Computed values

formula & space group & system & theory & result & measured \\
\hline
Pb2CrOsO6 & P4/mmm & - & r2SCAN+U & magnetic moment 0.00 Bohr magnetons per atom & - \\
ordered In₀.₅Ga₀.₅S & P6₃mc & - & HSE06 & calculated band gap 1.97 eV & - \\
lithium disilicate & P2/c & - & PBEsol, at 300 K with vibrations & atomic volume at 300 K with phonon contributions (PBEsol) 11.89 Å³/atom & Li2Si2O5 (Ccc2): volume 11.23 Å³/atom (293 K, diffraction) \\
Co₃Al₂Si & P3̄m1 & - & PBE & crystal density 6.35 g cm⁻³; signed distance to the hull of all other phases (positive above) 21 meV/atom; cohesive energy 4.99 eV/atom; Fermi-level density of states 0.38 per eV per atom & - \\
half-Heusler TiPtGe & F4̄3m & - & PBE0 & calculated direct band gap 3.29 eV; crystal density 10.06 g cm⁻³ & - \\
MgCrSiO₄ & Imma & transition: Néel & r2SCAN+rVV10 fit to orders, mean field & Néel temperature in the mean-field approximation from a fit to the energies of magnetic configurations 650 K & - \\
Sc3Co4Al & R-3m & - & r²SCAN & heat of formation -0.31 eV/atom & - \\
Sm2Bi & I4/mmm & - & PBEsol & Hubbard-I f-to-conduction-band excitation energy 5.4 eV & - \\